Simulation summary

Within r²SCAN+rVV10, Li2ScAgB4 [P-6m2] is found to have a formation energy of -0.4 eV atom⁻¹.

Within r²SCAN, NaNO₃ [#160] is found to have a mean atomic volume of 12 Å3/atom. Experiment gives NaNO3 (R-3c) a volume of 12.50 Å³/atom (diffraction).

MgHfN₂ (magnesium hafnium nitride) [#141] was studied in PBEsol, fully quasi-harmonic, where its PBEsol orientation-averaged coefficient of linear thermal expansion α at 300 K in the full quasiharmonic approximation equals 9.5 ppm/°C.

ZrMnAs [P-62m] was studied in r²SCAN, where its calculated energy gap equals 0.0 eV.

Within r²SCAN, Na₂Li₂Cu₄S₅ (sodium lithium copper sulfide) [#119] is found to have a spectral width of the transparent region above the lowest plasmon frequency of 0.43 eV, a hyperbolic window width ΔE of 0.00 eV, a CIE 1976 a,b chroma of 16, a lightness index L* of 40, a redness (a*) of -15 and a CIELAB b* of 7.

Within r²SCAN, Yb3AlC [Pm-3m] (remark: the magnetic order is undecided) is found to have a max. atomic moment of 0.44 Bohr magnetons, a magnetic polarization J of 0.23 T, an unsigned degree of spin polarisation at E_F of 74 % and a ferromagnetic stabilization energy relative to the lowest competing magnetic order of 1 meV per magnetic atom.

Within PBEsol, Au4Sn5 [R3m] (wavelength: 633, thickness: 10) is found to have an average C_abs/V of a small sphere in water (λ = 400–700 nm) of 9.8 μm² per μm³, an average C_abs/V of a small sphere in water (λ = 700–1350 nm) of 2.2 μm² per μm³ and a mean imaginary relative permittivity ε″ due to interband transitions in the 800–2500 nm range of 60.9.

PrPtAs [P63/mmc] was studied in r²SCAN+rVV10, where its mean atomic volume equals 22 Å3/atom.